Computed values

We ran PET-OMat-S (machine-learned potential) on tetragonal GaAl2N3 (gallium aluminum nitride) (I4/mmm) (-0.8% biaxial strain in the (001) plane) and found that its average volume per atom is 8.8 Å³/atom.
We ran GGA-PBEsol on alpha-cadmium diphosphide (remark: doubtful: two programs disagree under PBEsol) and found that its average volume per atom is 22.8 Å³/atom. Experimentally, CdP2 (Pna21) has a volume of 23.07 Å³/atom (diffraction).
We ran PET-OMat-S (machine-learned potential) on orthorhombic cobalt phosphosulphide (Pmn2_1) (+1% uniaxial strain along [100]) and found that its average volume per atom is 13.7 Å³/atom.
We ran HSE on tetragonal Ga4InAgS4Se4 (P-42m) and found that its average volume per atom is 24.5 Å³/atom.
We ran SOGGA on hexagonal intermetallic Zn3Ru (P6_3/mmc) and found that its average volume per atom is 13.1 Å³/atom. When Zn3Ru (I4/mmm) is measured, the volume is 13.80 Å³/atom (293 K, diffraction).
We ran r²SCAN+SOC on Ti3Cu4Ge2 (P-62m) and found that its average volume per atom is 14.0 Å³/atom.
When tetragonal intermetallic RhPdZnAl (P4mm) (+1.5% uniaxial strain along [110]) is calculated with SOGGA, the average volume per atom is 13.4 Å³/atom.
When monoclinic ordered In1.5Al0.5S3 (Cm) (at 4 GPa) is calculated with HSE06+D3, the average volume per atom is 20.7 Å³/atom.
When D022 Pd3Nb is calculated with HSE, the average volume per atom is 15.1 Å³/atom. Experiment gives Pd3Nb (I4/mmm) a volume of 15.01 Å³/atom (diffraction).
When monoclinic ZrSeS4 (P2/m) is calculated with optB88-vdW, the average volume per atom is 22.3 Å³/atom.
We ran r²SCAN on BeSnP2 (I-42d) and found that its average volume per atom is 19.9 Å³/atom.
When cubic intermetallic ScAgCuIn (F-43m) (-1% biaxial strain in the (001) plane) is calculated with r²SCAN+SOC, the average volume per atom is 17.6 Å³/atom.
We ran r²SCAN on tetragonal intermetallic LiVPd2 (P4/mmm) and found that its average volume per atom is 13.7 Å³/atom.
When monoclinic intermetallic Ag6In (C2/m) is calculated with SG4, the average volume per atom is 17.3 Å³/atom.
When monoclinic LuSnO2 (lutetium tin oxide) (C2/m) is calculated with GGA-PBEsol, the average volume per atom is 16.4 Å³/atom.
When tetragonal LiAgGa2Te4 (lithium silver gallium telluride) (I-4) is calculated with PET-OMAD-S (machine-learned potential), the average volume per atom is 29.6 Å³/atom.
When monoclinic PtSn3S4Se2Te2 (Cm) is calculated with r²SCAN+D3(BJ), the average volume per atom is 25.1 Å³/atom.
We ran r²SCAN on L12 Fe3Ge (-1.6% biaxial strain in the (001) plane) and found that its average volume per atom is 12.2 Å³/atom. Experiment gives unstrained Fe3Ge (P63/mmc) a volume of 12.21 Å³/atom (diffraction).
When trigonal Ga6N5As (P31m) is calculated with N12, the average volume per atom is 12.7 Å³/atom.
When chalcopyrite CuBS2 is calculated with r²SCAN+D4, the average volume per atom is 13.9 Å³/atom.
When Pb2CdSnSe4 (R-3m) is calculated with BEEF-vdW, the average volume per atom is 28.6 Å³/atom.
We ran WC on orthorhombic RuPtO4 (ruthenium platinum oxide) (Cmmm) and found that its average volume per atom is 10.6 Å³/atom.
We ran r²SCAN on tetragonal intermetallic La2Lu4CuAg (I4mm) and found that its average volume per atom is 27.6 Å³/atom.
We ran GGA-PBEsol on Sc2CuAgSe4 (Cm) and found that its average volume per atom is 21.2 Å³/atom.
We ran r²SCAN on rhombohedral La2CaSiO6 (R-3) and found that its average volume per atom is 12.4 Å³/atom.
When orthorhombic Ga4NAs3 (Pmm2) is calculated with r²SCAN+SOC, the average volume per atom is 19.4 Å³/atom.
We ran HSE on LiIn3 (I4/mmm) and found that its average volume per atom is 23.3 Å³/atom.
When rhombohedral ordered PbHgS1.5Se0.5 (R-3m) is calculated with GGA-PBEsol, the average volume per atom is 23.4 Å³/atom.
We ran HSE on tetragonal ordered Ga0.6In0.4Bi (I-4m2) (+0.8% biaxial strain in the (100) plane) and found that its average volume per atom is 34.9 Å³/atom.
When RbMg4P2As (P4/mmm) is calculated with DFT-LDA, the average volume per atom is 24.0 Å³/atom.
When monoclinic Cu2InScO4 (copper indium scandium oxide) (C2/m) is calculated with PET-OMAD-S (machine-learned potential), the average volume per atom is 13.1 Å³/atom.
When orthorhombic vanadium monophosphide (Pnma) is calculated with r²SCAN, the average volume per atom is 13.3 Å³/atom. Measurements on VP (P63/mmc) find a volume of 13.62 Å³/atom (diffraction).